Calculations on TiMoGe (space group P-62m) with PET-OMat-S (machine-learned potential) yield a formation energy from the elements of -0.42 eV atom⁻¹. With DFT-PBE, we obtain for Cs2PtC2 (space group P-3m1) a theoretical VBM–CBM gap of 1.22 eV. With DFT-PBEsol, we obtain for Ag6GaSb (space group Pmm2) a DOS near E_F (about ±0.2 eV) of 0.281 states/eV per atom. As measured, OsSbS (P21/c) has a density of 10.35 g/cm³ (arsenopyrite type, 298 K, X-ray density). With DFT-PBEsol, we obtain for OsSbS (space group P21/c) a crystal density of 10.37 g/cc, an average nearest-neighbour interatomic distance of 2.420 Å, an a of 6.212 Å, a b-axis lattice constant of 6.133 Å, a c lattice constant of 6.220 Å and a conventional unit cell angle β of 111.6 deg. Calculations on TiMoN2 (space group P-6m2) (-1.5% biaxial strain in the (0001) plane) with DFT-r2SCAN yield an out-of-plane strain normal to (0001) of 1.500 %. Calculations on Fe4N (space group Pm-3m) (+1% uniaxial strain along [001], other dimensions held) with DFT-PBE (remark: doubtful) yield a strain energy of 0.133 meV per atom and an applied uniaxial stress (σ > 0 for tension) of 0.053 GPa. With revPBE, we obtain for an ultrathin sheet of ordered W0.5Mo0.5Te2 (+2% biaxial strain in its plane) a harmonic average of the effective mass of holes over crystal directions of 0.504 mₑ. Experiment gives MgGeN2 (Pna21) a band gap of 4.28 eV (film, optical transmittance). With HSE06@PBE, we obtain for orthorhombic MgGeN2 a theoretical smallest direct gap of 4.300 eV. With vdW-DF-cx, we obtain for NbPBr (space group P-6m2) (remark: without LO-TO splitting) a maximum zone-center phonon frequency (no LO-TO splitting) of 300 cm^-1. Calculations on ordered W0.5Mo0.5N (space group P-3m1) (+3% uniaxial strain along [0001]) with DFT-PBE yield a strain averaged over the two transverse directions of -0.702 %. Calculations on CdZnSnGeO6 (space group R3) (+5.4% shear strain between [0001] and [1-100]) with DFT-PBE (remark: doubtful) yield a harmonic average of the effective mass of holes over crystal directions of 2.362 mₑ. Calculations on Bi3AlO6 (space group Imm2) with r²SCAN+D3(BJ)-ATM yield an electron effective mass of 0.77 mₑ. With rSCAN, we obtain for an ultrathin sheet of ZrSeTe (+1.6% uniaxial strain in its plane, at right angles to a shortest lattice vector) a DOS near E_F (about ±0.2 eV) of 0.174 states/eV per atom. Calculations on CdHfSb2 (space group R3m) (at 1 GPa) with DFT-PBE yield an a of 4.736 Å, a c lattice constant of 21.27 Å, a crystal density of 6.444 g/cc, an average nearest-neighbour interatomic distance of 2.768 Å and a mean Sb-site bond distance (CN = 4) of 2.828 Å. With DFT-r2SCAN, we obtain for KLaZr2O6 (space group I-42m) a V/N of 13.9 Å3/atom. Calculations on PtPdSi2 (space group P21/m) (-1.2% uniaxial strain along [001]) with DFT-PBEsol yield a DOS near E_F (about ±0.2 eV) of 0.236 states/eV per atom, a strain energy of 1.061 meV per atom and an applied uniaxial stress (σ > 0 for tension) of -1.995 GPa.